intermetallic CoPt2Ni6 [C2/m, monoclinic] by SevenNet-0 (machine-learned potential) → mean atomic volume 11.9 Å3/atom
Al3B3N3P2As [P1] by DFT-r2SCAN → mean atomic volume 11.9 Å3/atom
copper nickel selenide CuNi2Se4 [C2/m, monoclinic] by DFT-PBEsol → mean atomic volume 16.7 Å3/atom
Ag2InGaGeO6 [C2, monoclinic] by MACE-MPA-0 (machine-learned potential) → mean atomic volume 14.4 Å3/atom
Al2Zr2TeSe [P4mm, tetragonal], biaxial ε∥ = -1%, (110) plane by PET-OMat-S (machine-learned potential) → mean atomic volume 22.2 Å3/atom
yttrium scandium telluride YScTe4 [C2/c, monoclinic] by PET-OMAD-S (machine-learned potential) → mean atomic volume 27.7 Å3/atom
LiAgGaBO4 [I-4, tetragonal] by DFT-r2SCAN → mean atomic volume 10.1 Å3/atom
MoSeTe [C2/m, monoclinic] by vdW-DF3-opt1 → mean atomic volume 23.0 Å3/atom
HgB2C8N8 [P-3m1, trigonal], 0.5 GPa by r2SCAN+D3(BJ) → mean atomic volume 16.0 Å3/atom
copper silver antimonide CuAg6Sb2 [P-62m, hexagonal] by DFT-r2SCAN → mean atomic volume 19.7 Å3/atom
intermetallic CdPt5Pd2 [I4/mmm, tetragonal] by SOGGA11 → mean atomic volume 15.6 Å3/atom
gallium indium oxide GaInO3 [R3m, rhombohedral] by MACE-MPA-0 (machine-learned potential) (remark: doubtful: it relaxed to a cell whose proportions differ from the given one's by over 8%) → mean atomic volume 12.9 Å3/atom; vs measured: GaInO3 (P63/mmc): volume = 11.42 Å³/atom (diffraction)
C5N4 [R3c], +3% biaxial strain in the (11-20) plane by rev-vdW-DF2 → mean atomic volume 14.8 Å3/atom
Ag6Sn [R-3m] by GFN1-xTB (tight binding) → mean atomic volume 18.4 Å3/atom
InZnVF6 [P312], no spin by DFT-r2SCAN → mean atomic volume 16.1 Å3/atom
hafnium zirconium oxide HfZr2O [C2, monoclinic] by DFT-PBEsol → mean atomic volume 17.2 Å3/atom
ruthenium aluminum silicide Ru12AlSi3 [P4/mmm, tetragonal] by DFT-r2SCAN → mean atomic volume 13.4 Å3/atom
Zr6CSn [R-3, rhombohedral] by SevenNet-0 (machine-learned potential) → mean atomic volume 21.1 Å3/atom
intermetallic CoPt4 [I4/mmm, tetragonal], biaxial ε∥ = +1.6%, (001) plane by MACE-MPA-0 (machine-learned potential) → mean atomic volume 15.0 Å3/atom
ZrNb2Si2C5 [P3m1], P3m1 order with 40% unlike pairs by DFT-r2SCAN → mean atomic volume 13.1 Å3/atom
cobalt platinum nickel silicide CoPtNi2Si4 [Amm2, orthorhombic], Amm2 ordering, 50% unlike pairs by DFT-PBEsol (remark: doubtful: it relaxed to a cell whose proportions differ from the given one's by over 8%) → mean atomic volume 11.9 Å3/atom
intermetallic Ag4Ru5 [I4/mmm, tetragonal] by MACE-MPA-0 (machine-learned potential) → mean atomic volume 15.7 Å3/atom
Mg4CuPdGe2 [P-6m2], +1% uniaxial strain along [1-100] by BEEF-vdW → mean atomic volume 18.6 Å3/atom
CB4Cl6O [R3m], at 1.5 GPa by r2SCAN+D3(BJ) → mean atomic volume 19.2 Å3/atom; vs measured: CB4Cl6O (R3m) at ambient pressure: volume = 22.69 Å³/atom (292 K, diffraction)